Calculated properties

Compound & Space group & System & Theory & Remark & Theoretical smallest valence-to-conduction band gap at the same k-point [eV] & expt. \\
\hline
beta-gallium nitride & - & - & HSE06@PBE & - & 2.906 & band gap 3.23 eV (zincblende, 298 K) \\
strontium sulfite & No. 11 & - & LDA & - & 4.299 & - \\
germanium monosulfide & - & two-dimensional structure & PBEsol & - & 1.326 & - \\
RbCaScN$_2$ & No. 115 & - & B3LYP & - & 2.572 & - \\
ordered Mg$_{0.5}$Zn$_{0.5}$O & No. 115 & +2% biaxial (001) strain at constant perpendicular cell length & GW (G0W0@PBE) & - & 3.396 & Mg0.5Zn0.5O (alloy, P63mc): band gap 4.5 eV (film) \\
ordered CdS$_{0.5}$Se$_{0.5}$ & No. 115 & - & WC & - & 0.646 & - \\
YCu3Te3 & R-3 & - & PBEsol & - & 0.980 & YCu3Te3 (trigonal, P-3): band gap 0.72 eV (thermal gap from conductivity) \\
GaAl2AsSb2 & Pm & +2.25% shear strain between [010] and [100] & GW (G0W0@PBEsol) & - & 0.978 & - \\
Cs$_2$NaAuCl$_6$ & No. 139 & - & revPBE & - & 1.138 & - \\
Sc2InAlN4 & Pmmm & - & GW (G0W0@PBE) & - & 1.910 & - \\
La$_2$ScAlO$_6$ & No. 148 & +2% biaxial strain parallel to (0001) & PBEsol & - & 4.144 & - \\
Sr$_2$CaO$_3$ & No. 164 & +1.2% biaxial strain parallel to (0001) & GW (G0W0@PBE) & - & 5.316 & - \\
BiSbSeTe$_2$ & No. 160 & +1.5% biaxial strain parallel to (0001) & HSE06 & doubtful: the gap is so narrow that the bands may be crossed or inverted & 0.079 & - \\
ordered Ba$_{0.5}$Ca$_{0.5}$TiO$_3$ & No. 44 & +1% biaxial strain parallel to (001) & PBEsol & - & 2.238 & - \\
CuPt-type In$_{0.5}$Ga$_{0.5}$As & - & +1.6% biaxial strain parallel to (0001) & PBEsol & doubtful: the gap is so narrow that the bands may be crossed or inverted & 0.061 & unstrained In0.5Ga0.5As (alloy, F-43m): band gap 0.81 eV \\
Sn2Ge2STe3 & Cm & +1% biaxial strain in the (010) plane & LDA & - & 0.533 & - \\